Computed values

With PBE, we obtain for TaTiC₂ (P4/mmm) (+1.6% [100] uniaxial strain) a volume of 10.9 Å³ per atom. Calculations on calcium iodide (CaI₂) (Pnnm) (-0.8% [010] uniaxial strain) with r²SCAN yield a lowest optical phonon at the zone centre (negative if imaginary) of 30.29 cm⁻¹, a mean electronic relative permittivity of 3.557 and a long-wavelength refractive index (mean over directions) of 1.886. In the lab, unstrained CaI2 (P-3m1) shows a refractive index of 1.8 (at 410 nm). Calculations on ScN (P63/mmc) (+1.5% biaxial strain in the (0001) plane) with GLLB-SC yield a hole mass (harmonic mean over directions) of 0.387 m_e. Calculations on hcp Nb (P63/mmc) with AM05 yield a density of states within about 0.2 eV of the Fermi level of 1.342 states/eV per atom. Calculations on Cd₄Te₃Se (P4̄3m) with Stillinger-Weber (force field) (remark: without LO-TO splitting) yield a top optical phonon of 228 cm⁻¹. Calculations on ScAsO4 (I-4) with PBEsol yield a static permittivity of 4.8. Calculations on a sheet of Cr4S3OBr4 with PBE+U yield a largest spin moment on one atom of 3.216 μB. With HSE06+D3(BJ)-ATM, we obtain for InSc₃N₄ (P6̄m2) (+2.25% [112̄0]/[0001] shear strain) a calculated smallest direct gap of 2.174 eV. Calculations on cubic BTO (Pm3̄m) (+3% [001] uniaxial strain) with PBE yield a volume of 13.4 Å³ per atom. Experimentally, unstrained BaTiO3 (Pm-3m) has a volume of 12.86 Å³/atom (diffraction). Calculations on SiWO₅ (Pm) (biaxial ε∥ = +0.5%, (001) plane) with PBEsol yield a volume of 13.6 Å³ per atom. With LDA, we obtain for CrVTe4 (P2/m) (remark: doubtful: it includes the strain energy of another functional's geometry) an energy of formation of -0.15 eV per atom. Calculations on Hf₃Co₃Ge₂Si (P6̄) with SevenNet-0 (machine-learned potential) yield a lowest optical phonon at the zone centre (negative if imaginary) of 77.61 cm⁻¹.